First-principles data

Compound & Symmetry & Case & experiment & Method & Remark & Result \\
\hline
Fe$_{3}$Sn$_{2}$Ge & P6/mmm, no. 191 & parallel spin configuration & - & mTASK & - & net magnetic moment μ 1.2 μB/atom \\
CsHfCl$_{3}$ & P6$_{3}$/mmc, no. 194 & - & - & HSE06 & doubtful & DOS within ~0.2 eV of E$_{F}$ 0.264 states/eV per atom \\
BaS & Pm-3m & at 3 GPa & BaS (Fm-3m) at ambient pressure: volume 32.58 Å³/atom (diffraction) & r²SCAN & - & mean atomic volume 27 Å^3/atom \\
ordered PbSi$_{0.25}$Ge$_{0.75}$ & R3m, no. 160 & - & - & MS1 & - & mean atomic volume 30 Å^3/atom \\
Ba2SrPbS4 & P2/m & - & - & HSE06 & - & calculated direct band gap 3.214 eV \\
V$_{3}$PdCu & I4mm, no. 107 & - & - & SCAN & - & DOS within ~0.2 eV of E$_{F}$ 0.808 states/eV per atom \\
GeSi$_{8}$C & R3m, no. 160 & - & - & PET-MAD-S 1.6 (machine-learned potential) & - & E$_{f}$ 0.2 eV atom⁻¹ \\
SiO2 & Cc & +1.5% shear strain between [010] and [001] & - & PBEsol & - & total energy per atom referenced to zero strain 0.262 meV per atom; stress in shear 0.363 GPa \\
LuNi4Cu3O12 & Im-3 & - & - & SevenNet-0 (machine-learned potential) & - & bulk modulus B 125 GPa \\
Rb$_{2}$MnFeC$_{6}$N$_{6}$ & Fm-3m, no. 225 & under uniaxial strain of +1% in the [111] direction, other dimensions fixed & - & AM05 & - & DOS within ~0.4 eV of E$_{F}$ 0.269 states/eV per atom; spin polarization around the Fermi energy -89.34 %; largest local magnetic moment (spin contribution) 0.876 μB \\
Tl$_{2}$PBi & I-42d, no. 122 & [001], [110] shear strain component = +3% & - & WC & - & DOS within ~0.2 eV of E$_{F}$ 0.141 states/eV per atom \\
BiAsO4 & I41/amd & - & - & LC-ωPBE & - & calculated direct band gap 10.07 eV; median photon energy of the optical transitions 14.61 eV \\